DFT results

* C [Fd-3m]: DFT-PBE CBM effective mass 0.40 m_0 [experiment: electron mass = 0.386 m_e (diamond, single crystal, conductivity, time-resolved cyclotron resonance)]
* CdMgSe$_2$ [P3m1, no. 156]: MS2 CBM effective mass 0.16 m_0
* C$_2$GeSi [P$\bar{4}$m2, no. 115], -0.5% [001] uniaxial strain: mBJ+SOC CBM effective mass 0.33 m_0
* CNNaO [R3m, no. 160]: DFT (LDA) CBM effective mass 0.64 m_0
* 3C-gallium phosphide: DFT-PBEsol CBM effective mass 0.31 m_0 [experiment: electron mass = 0.334 m_e (n-type, cyclotron mass, B along [110], pulsed-field cyclotron resonance)]
* zinc-blende GeSi, -1.5% biaxial (001) strain at constant perpendicular cell length: GFN1-xTB (tight binding) (remark: doubtful: the gap is so narrow that the bands may be inverted) CBM effective mass 0.30 m_0
* TiSiC2 [P3m1], +2.25% uniaxial strain along [11-20], other dimensions held: MS2 (remark: doubtful: the k-points may have missed a band edge, or a crossing of bands) CBM effective mass 0.33 m_0
* MgO$_2$Zn [P$\bar{4}$m2, no. 115], +1.6% isotropic strain within the (100) plane: DFT-r2SCAN CBM effective mass 0.29 m_0
* rock-salt BaS [Fm-3m], -2% biaxial strain in the (001) plane: GLLB-SC (remark: doubtful) CBM effective mass 0.45 m_0
* AsLi$_2$PZn$_2$ [P$\bar{4}$m2, no. 115], SL with (m, n) = (1, 1): DFT-PBEsol CBM effective mass 0.29 m_0
* Ag2AlInTe4 [I-4]: optB88-vdW CBM effective mass 0.06 m_0
* antifluorite lithium sulfide [Fm$\bar{3}$m, no. 225]: DFT-PBEsol CBM effective mass 0.39 m_0
* zinc-blende cadmium sulfide, +1.2% isotropic strain within the (001) plane: WC CBM effective mass 0.11 m_0 [experiment: unstrained CdS (P63mc): electron mass = 0.2 m_e (0 K)]
* wurtzite ZnS [P63mc], +3% biaxial strain in the (0001) plane, other dimensions held: revPBE+D3(BJ) CBM effective mass 0.18 m_0 [experiment: unstrained ZnS (P63mc): electron mass = 0.28 m_e (experimental value quoted from Madelung's 1992 compilation)]
* ScAlN2 [R3m], +1% uniaxial strain along [1-100], other dimensions held: DFT-PBE (remark: doubtful) CBM effective mass 1.75 m_0
* HP3-silicon disulfide: AM05 CBM effective mass 0.50 m_0
* GaInN$_2$ [R3m, no. 160], lattice parameters set to InAlN$_2$ values: DFT-PBEsol CBM effective mass 0.05 m_0
* AlInN$_2$ [R3m, no. 160]: r2SCAN+rVV10 CBM effective mass 0.16 m_0
* perovskite potassium tantalate, at 10 GPa: DFT-PBEsol CBM effective mass 0.37 m_0 [experiment: KTaO3 (perovskite, Pm-3m) at ambient pressure: electron mass = 0.8 m_e (density-of-states, Seebeck coefficient)]
* AlGa$_2$N$_4$Sc [Cmmm, no. 65]: r2SCAN+rVV10 CBM effective mass 0.22 m_0
* SrGaSiH [P3m1], -2% biaxial strain in the (0001) plane: DFT-PBE CBM effective mass 0.30 m_0
* zinc-blende boron phosphide [F$\bar{4}$3m, no. 216], uniaxial ε_[001] = +2.4%, ε$_⊥$ = 0: GFN1-xTB (tight binding) CBM effective mass 0.53 m_0 [experiment: unstrained BP (zincblende, F-43m): electron mass = 0.67 m_e (300 K)]
* calcium carbide [I4/mmm, no. 139], at 10 GPa: DFT-PBE CBM effective mass 0.41 m_0
* AlBN$_2$ [R$\bar{3}$m, no. 166]: DFT-PBEsol CBM effective mass 0.44 m_0